* Sn₃AlNiCe in Cmcm, orthorhombic: MACE-MPA-0 (machine-learned potential) ΔH_f -0.39 eV atom⁻¹
* Sr2GaSiP in P21/m: r²SCAN ΔH_f -0.77 eV atom⁻¹
* NiIrTi₆ in Pm-3, cubic: r²SCAN ΔH_f -0.39 eV atom⁻¹
* Hg₂SSe in Pmmn, orthorhombic: r²SCAN (remark: doubtful) ΔH_f -0.07 eV atom⁻¹
* Zn₅Er in P6/mmm, hexagonal: BEEF-vdW (remark: doubtful: it includes the strain energy of another functional's geometry) ΔH_f -0.23 eV atom⁻¹
* PdSeBr in C2/m, monoclinic: r²SCAN (remark: doubtful: it includes the strain energy of another functional's geometry) ΔH_f -0.45 eV atom⁻¹
* SnLa₄Se₃ in I4/mmm, tetragonal: PET-OMat-S (machine-learned potential) ΔH_f -1.70 eV atom⁻¹
* C8H18As2O4 in C2/m: HSE06+D3(BJ) (remark: doubtful: it includes the strain energy of another functional's geometry) ΔH_f -0.35 eV atom⁻¹
* Au₅Ir in C2/m, monoclinic: PET-OMat-S (machine-learned potential) ΔH_f 0.17 eV atom⁻¹
* Al₅Cu₂NiAg₂ in Cm, monoclinic: vdW-DF2 (remark: doubtful: it includes the strain energy of another functional's geometry) ΔH_f -0.15 eV atom⁻¹
* HgLiCsF₆ in P-31m, trigonal: r²SCAN ΔH_f -1.79 eV atom⁻¹
* Al₈P₅As₃ in Pm, monoclinic: HSE06 ΔH_f -0.69 eV atom⁻¹
* BaRbTeF in P4/nmm, tetragonal: HSE06 ΔH_f -2.29 eV atom⁻¹
* Pt₈V in I4/mmm, tetragonal: PET-OMat-S (machine-learned potential) ΔH_f -0.28 eV atom⁻¹
* SrAu2GeS2Se2 in P21212, P21212 order with 46% unlike pairs: PBEsol (remark: doubtful: it relaxed to a cell whose proportions differ from the given one's by over 8%) ΔH_f -0.66 eV atom⁻¹
* C₄H₄TlI₃N₂ in P-1, triclinic: PET-MAD-S 1.6+D3(BJ) (machine-learned potential) ΔH_f -0.16 eV atom⁻¹
* GaCoMoC in P-3m1, trigonal: r2SCAN+rVV10 ΔH_f -0.05 eV atom⁻¹
* titanium ditelluride (TiTe₂) in P6₃mc, hexagonal: MACE-MPA-0 (machine-learned potential) (remark: doubtful: it includes the strain energy of another functional's geometry) ΔH_f -0.72 eV atom⁻¹ [observed: TiTe2 (P-3m1): formation enthalpy = -0.736 eV/atom]
* Pt₂SnO₆ in C2/m, monoclinic: r2SCAN+D3(BJ) ΔH_f -0.97 eV atom⁻¹
* AuAsS₄ in C2/c, monoclinic: LDA (remark: doubtful: it includes the strain energy of another functional's geometry) ΔH_f 0.08 eV atom⁻¹
* CaSrSb₄O₈ in Cm, monoclinic: LDA (remark: doubtful: it includes the strain energy of another functional's geometry) ΔH_f -2.15 eV atom⁻¹
* Ge2S3Se in Pm: N12 (remark: doubtful: it includes the strain energy of another functional's geometry) ΔH_f -0.17 eV atom⁻¹
* Ni₃Ti₅ in P4/mmm, tetragonal: LDA (remark: doubtful: it includes the strain energy of another functional's geometry) ΔH_f -0.31 eV atom⁻¹
* FeSc₂Mg in P4/mmm, tetragonal: MACE-MPA-0 (machine-learned potential) ΔH_f -0.12 eV atom⁻¹
* Zr2Ti2B3 in C2/m: r²SCAN ΔH_f -0.38 eV atom⁻¹
* Ga4SbBi3 in P-43m: HSE06 (remark: doubtful: it includes the strain energy of another functional's geometry) ΔH_f -0.09 eV atom⁻¹
* TaZr2Se4Te2 in P3m1: r2SCAN+D3(BJ) ΔH_f -1.06 eV atom⁻¹
* Zn₃Mg₃P₄ in P-43m, cubic: LDA ΔH_f -0.27 eV atom⁻¹
* rhombohedral lanthanum chromium oxide: PBEsol ΔH_f -2.90 eV atom⁻¹ [observed: LaCrO3 (Pnma): formation enthalpy = -1536 kJ/mol (298.15 K, from solid-state cell emf measured at 875-1175 K)]
* Al₂Nb₅Ti in P-4m2, tetragonal: SevenNet-l3i5 (machine-learned potential) ΔH_f -0.22 eV atom⁻¹
* NiNbAs in P-62m, hexagonal: PBEsol ΔH_f -0.56 eV atom⁻¹
* CoMoV₃Ti₃ in Fmmm, orthorhombic: MACE-MPA-0 (machine-learned potential) ΔH_f -0.06 eV atom⁻¹